At the r2SCAN meta-GGA level, Cs3SbS3 in R3m shows a cell volume per atom of 38.1 Å^3/atom. In experiments on unstrained SiC (51-layer polytype, R3m), the volume is 10.34 Å³/atom (diffraction). According to GFN1-xTB (tight binding), 4H-SiC ((0001) in-plane biaxial strain of -1.2%) has a cell volume per atom of 11.1 Å^3/atom. At the LAK level, Cd5S2Te3 in I-4m2 shows a cell volume per atom of 32.7 Å^3/atom. According to PET-OMat-S (machine-learned potential), MoAs in Cmcm has a cell volume per atom of 16.7 Å^3/atom. According to PET-MAD-S 1.6 (machine-learned potential), SnSi6C in P3m1 (P = 5 GPa) has a cell volume per atom of 18.2 Å^3/atom. At the PET-OMAD-S (machine-learned potential) level, Mg4Bi2AsPO12 in Amm2 (P = 3 GPa) shows a cell volume per atom of 12.4 Å^3/atom. According to r2SCAN meta-GGA, Cs2TiF4Cl2 in C2/m (at 1 GPa) has a cell volume per atom of 22.2 Å^3/atom. According to HSE06 hybrid DFT, CoPt3Si8 in Pm-3m has a cell volume per atom of 14.9 Å^3/atom. When unstrained BaZnO2 (P3121) is measured, the volume is 16.84 Å³/atom (diffraction). According to DFT-LDA, BaZnO2 in Cmcm ((001) in-plane biaxial strain of -0.5%) has a cell volume per atom of 14.6 Å^3/atom. According to r2SCAN+SOC, BaTa2P2 in I4/mmm has a cell volume per atom of 22.1 Å^3/atom. In experiments on MoS2 (R3m), the volume is 17.61 Å³/atom (diffraction). At the r2SCAN+D3(BJ) level, 3R-MoS2 in R3m shows a cell volume per atom of 17.8 Å^3/atom. At the HSE06 hybrid DFT level, In2GaPSb2 in Cm shows a cell volume per atom of 29.5 Å^3/atom. According to OFR2, KTlSe3 in Cmc21 has a cell volume per atom of 28.6 Å^3/atom. At the DFT (PBEsol) level, Cs6Te2SeS in P3 shows a cell volume per atom of 45.1 Å^3/atom. At the DFT-LDA level, LiBiTe2 in R-3m shows a cell volume per atom of 27.6 Å^3/atom. According to HSE06 hybrid DFT, VAlO2 in R-3m (remark: doubtful: the cells may be in different spin or electronic states, so their differences needn't come from the stated change) has a cell volume per atom of 10.3 Å^3/atom. Experimentally, InS (Pnnm) has a volume of 23.29 Å³/atom (diffraction). At the sX-LDA level, InS in P63/mmc shows a cell volume per atom of 25.6 Å^3/atom. At the r2SCAN meta-GGA level, SrCaGaSbO6 in I-4 shows a cell volume per atom of 11.8 Å^3/atom. Experiment gives unstrained Ba3Nb2O8 (R-3m) a volume of 17.29 Å³/atom (diffraction). According to r2SCAN meta-GGA, palmierite-type Ba3Nb2O8 in R-3m ((10-10) in-plane biaxial strain of -3%) has a cell volume per atom of 17.0 Å^3/atom. According to r2SCAN meta-GGA, Fe5Ga in Cmmm has a cell volume per atom of 12.1 Å^3/atom. According to DFT (PBEsol), NiPt5Fe2 in I4/mmm has a cell volume per atom of 13.8 Å^3/atom. At the vdW-DF-cx level, LaIrH6 in R-3m shows a cell volume per atom of 9.1 Å^3/atom. At the DFT (PBEsol) level, NbIn3 in I4/mmm shows a cell volume per atom of 20.3 Å^3/atom. According to DFT-LDA, MnAl in Pm-3m ((110) in-plane biaxial strain of +1.6%) has a cell volume per atom of 12.2 Å^3/atom.